First-principles data

Calculations on Pd₅CuCd₄ (P4/mmm) (uniaxial strain ε = +3% along [110]) with GGA-PBEsol yield a V/N of 16.0 Å³ per atom.
With HSE06 hybrid DFT, we obtain for D03 Cu₃Sn a V/N of 14.5 Å³ per atom. When Cu3Sn (Cmcm) is measured, the volume is 14.29 Å³/atom (293 K, diffraction).
With HSE06+D3(BJ), we obtain for C₄N₅S₃ (P1̄) (uniaxial strain ε = +1% along [010]) a V/N of 13.6 Å³ per atom. In the lab, unstrained C4N5S3 (P-1) shows a volume of 14.26 Å³/atom (293 K, diffraction).
Calculations on SrMgAl₄ (F4̄3m) with HSE12s yield a V/N of 21.4 Å³ per atom.
Calculations on FeGeAl (I4mm) with DFT-LDA yield a V/N of 12.5 Å³ per atom.
With r2SCAN meta-GGA, we obtain for Na₄HgP₂ (R3̄m) (uniaxial strain ε = +0.75% along [0001]) a V/N of 26.1 Å³ per atom. In the lab, unstrained Na4HgP2 (R-3m) shows a volume of 26.32 Å³/atom (diffraction).
Calculations on MnAu2Sn (Fm-3m) (-0.75% uniaxial strain along [111]) with MACE-MPA-0 (machine-learned potential) yield a V/N of 18.9 Å³ per atom.
With SevenNet-l3i5 (machine-learned potential), we obtain for double perovskite strontium copper tungstate a V/N of 13.0 Å³ per atom. When it is measured, the volume is 12.40 Å³/atom (diffraction).
Calculations on Li₃SbSe₄ (I4/mmm) with SevenNet-l3i5 (machine-learned potential) yield a V/N of 20.9 Å³ per atom.
With r2SCAN meta-GGA, we obtain for InAl₂C (P6₃/mmc) (pressurized to 6 GPa) a V/N of 14.0 Å³ per atom.
Calculations on krypton (Kr) (Fm3̄m) with r2SCAN+D4 yield a V/N of 47.0 Å³ per atom.
With r2SCAN meta-GGA, we obtain for CoWAs2 (P63/mmc) a V/N of 14.8 Å³ per atom.